Computed values

When Tb₃Rh₇Si₄ (space group C2/m, no. 12) is calculated with r²SCAN, the formation energy is -1.08 eV/atom.

When ErPdCu₄ (space group F4̄3m, no. 216) is calculated with r²SCAN, the formation energy is -0.39 eV/atom.

When Ca2CoIrO6 (space group P21/c) is calculated with HSE, the formation energy is -1.82 eV/atom.

We ran r²SCAN on CuZrTiS₄ (space group Imma, no. 74) and found that its formation energy is -1.45 eV/atom.

We ran r²SCAN on TaRu₃ (space group P6̄m2, no. 187) and found that its formation energy is 0.04 eV/atom.

We ran r²SCAN on NaMgH3 (space group Pm-3m) and found that its formation energy is -0.28 eV/atom. Measurements on NaMgH3 (Pnma) find a formation enthalpy of -145 kJ/mol (from hydrogen's equilibrium pressures).

When indium(III) sulfide (space group Imm2, no. 44) is calculated with r2SCAN+rVV10, the formation energy is -0.70 eV/atom. In experiments on In2S3 (I41/amd), the formation enthalpy is -356 kJ/mol.

When copper selenite (space group P1̄, no. 2) is calculated with r²SCAN, the formation energy is -0.79 eV/atom. As measured, CuSeO3 (phase not stated) has a formation enthalpy of -386.9 kJ/mol (single crystal, 298.15 K, solution calorimetry).